First-principles data

When Bi2RbF7 (space group C2, no. 5) is calculated with r2SCAN, the volume is 17.4 Å³ per atom.
We ran r2SCAN on Ru9ReV2 (space group R3m, no. 160) and found that its formation energy is -0.10 eV per atom.
When CdHgCs2F6 (space group Fm-3m, no. 225) is calculated with PBE0, the theoretical band gap is 4.45 eV.
We ran r2SCAN+U on Na2CrO4-type CoLiPO4 and found that its volume is 9.8 Å³ per atom. Measurements on CoLiPO4 (Pnma) find a volume of 10.12 Å³/atom (298 K, diffraction).
When BeB2O4 (space group Cc, no. 9) is calculated with an optimally tuned hybrid (PBE-based), the theoretical excess of the least direct gap over the band gap, by the optimally tuned hybrid is 0.08 eV, the tuned share of exact exchange at short range is 38.5 % and the spread of the Wannier function that it's tuned on is 0.77 Å².
We ran r2SCAN on Fe3Na2O6 (space group P-1, no. 2) and found that its formation energy is -1.66 eV per atom.
When Cs3MgMn2Cl9 (space group R3m) is calculated with r2SCAN+U+rVV10, the volume is 27.2 Å³ per atom.
When Ti2NbRu (space group P4/mmm) is calculated with PBEsol, the density is 7.79 g/cm³ and the states at Fermi level is 1.03 per eV per atom.
We ran r2SCAN+rVV10 on half-Heusler BiPtGd and found that its shear modulus is 46 GPa and its Young's modulus is 118 GPa.
We ran HSEsol on AgYSrSe3 (space group Cmcm, no. 63) and found that its theoretical band gap is 2.08 eV.
We ran r2SCAN on In2Au7Pt (space group C2/m, no. 12) (non-spin-polarized) and found that its volume is 17.9 Å³ per atom.
We ran r2SCAN+U on CoNiCs2O4 (space group I-4, no. 82) and found that its density is 5.24 g/cm³ and its energy above competing phases is 86 meV/atom.
We ran r2SCAN+U+rVV10 on TiCl3 (space group C2/c, no. 15) and found that its density is 2.66 g/cm³ and its energy above competing phases is -108 meV/atom. Measurements on TiCl3 (hexagonal) find a density of 2.64 g/cm³ (298 K).
When PH3S (space group R3m, no. 160) is calculated with r2SCAN+D4, the volume is 13.1 Å³ per atom.
We ran PBE on AgMg2Li (space group Fm-3m, no. 225) and found that its net magnetic moment is 0.00 μB per atom.
When YCI (space group C2/m, no. 12) is calculated with r2SCAN+D4, the net magnetic moment is 0.00 μB per atom.
When Cs5CrS4 (space group P42/nmc) is calculated with PBE, the volume is 41.7 Å³ per atom.
When TaPbCsO5 (space group C2/m, no. 12) is calculated with r2SCAN, the formation energy is -2.09 eV per atom.
We ran r2SCAN on Tl4Sm3Li9 (space group C2, no. 5) (remark: 4f moments left out) and found that its net magnetic moment is 0.00 μB per atom.
We ran PBE on NaHF2 (space group I4/m, no. 87) (non-spin-polarized) and found that its bulk modulus is 21 GPa.
We ran r2SCAN on Ni11Fe4S16 (space group P3m1) and found that its volume is 14.7 Å³ per atom.
We ran r2SCAN+rVV10 on NaBe2BO3Cl2 (space group R32, no. 155) and found that its net magnetic moment is 0.00 μB per atom.
We ran r2SCAN+U on FeLiSe4O10 (space group Pnc2, no. 30) and found that its formation energy is -1.16 eV per atom.
We ran PBE on Al2B2P2O11 (space group Imm2, no. 44) and found that its density is 1.39 g/cm³, its energy above competing phases is 42 meV/atom and its cohesive energy is 6.08 eV/atom.
We ran PBE on Co3RhN (space group Pm-3m) and found that its density is 8.99 g/cm³, its energy above competing phases is 86 meV/atom, its cohesive energy is 5.13 eV/atom and its states at Fermi level is 1.30 per eV per atom.
We ran diffusion Monte Carlo on cohesion (with LDA's fixed nodes) on zinc-blende BP (space group F-43m) and found that its cohesive energy by diffusion Monte Carlo is 5.19 eV per atom. In experiments on it, the cohesive energy is 229 kcal/mol, or 4.97 eV per atom (four-coordinate structure).
We ran r2SCAN+rVV10 on OsCs2O4Br2 (space group P1, no. 1) and found that its density is 4.22 g/cm³ and its cohesive energy is 4.15 eV/atom.
When Ti2MoSbTe6 (space group P-3m1) is calculated with r2SCAN+D4, the volume is 27.9 Å³ per atom.
When VCr2S4 (space group C2/m, no. 12) is calculated with r2SCAN, the formation energy is -1.14 eV per atom.
We ran r2SCAN on CsSrN9 (space group C2/c, no. 15) and found that its theoretical least direct gap is 4.33 eV.
When IrLiRb2F6 (space group Fm-3m, no. 225) is calculated with r2SCAN, the energy above competing phases is 8 meV/atom.
We ran HSEsol on AgGaSiS4 (space group I-4) and found that its theoretical least direct gap is 3.89 eV and its density is 3.69 g/cm³.